First-principles data

PBE+D3(BJ) predicts that GaInAs2 (P-4m2) (on the lattice of GaInP2) has a calculated smallest direct gap of 0.528 eV. Measurements on Ga0.5In0.5As (alloy, F-43m) find a band gap of 0.72 eV (polycrystal, 300 K, direct, n = 5e16 to 2.5e18 cm-3, photoconductivity).
revPBE gives ScInAl4N6 (Cm) (+1.5% biaxial strain in the (010) plane) a calculated smallest direct gap of 3.102 eV.
HSE03 predicts that ordered Ge0.4Si0.6 (No. 44) (under uniaxial strain of +1% in the [001] direction) has a calculated smallest direct gap of 0.871 eV.
DFT (PBEsol) predicts that lanthanum bismuth aluminum oxide (LaBiAl2O6) (No. 155) (+2% biaxial strain parallel to (0001)) has a calculated smallest direct gap of 2.622 eV.
PBE+D3(BJ) gives Mo2S3Se (P3m1) (-3% biaxial strain in the (0001) plane) a calculated smallest direct gap of 1.613 eV.
PW91 predicts that magnesium cadmium zinc oxide (MgCdZn2O4) (No. 8) (+3% uniaxial deformation along [010], cell otherwise fixed) has a calculated smallest direct gap of 0.910 eV.
HSE06 hybrid DFT gives strontium titanium oxide (SrTiO3) (No. 194) a calculated smallest direct gap of 3.343 eV. In experiments on SrTiO3 (cubic perovskite), the smallest direct gap is 3.75 eV (298 K, Gamma-Gamma).
DFT (PBE) gives strontium hafnium oxide (SrHfO3) (No. 38) (under an applied pressure of 10 GPa) a calculated smallest direct gap of 4.230 eV. In the lab, SrHfO3 (Pnma) shows a band gap of 6.1 eV (film, spectroscopic ellipsometry).
HSE06@PBE predicts that WSeTe (No. 187) has a calculated smallest direct gap of 1.135 eV.
HSE06@PBE predicts that MgHg3Zn2S6 (P3m1) (-2.25% uniaxial strain along [0001]) has a calculated smallest direct gap of 1.292 eV.
HSE06@PBE gives ordered Ge0.5Si0.5O2 (No. 150) (+2% biaxial strain parallel to (0001)) a calculated smallest direct gap of 5.811 eV.
GW (G0W0 from PBE) gives indium gallium aluminum phosphide (InGaAlP3) (No. 156) (+2% biaxial strain parallel to (0001)) a calculated smallest direct gap of 1.740 eV.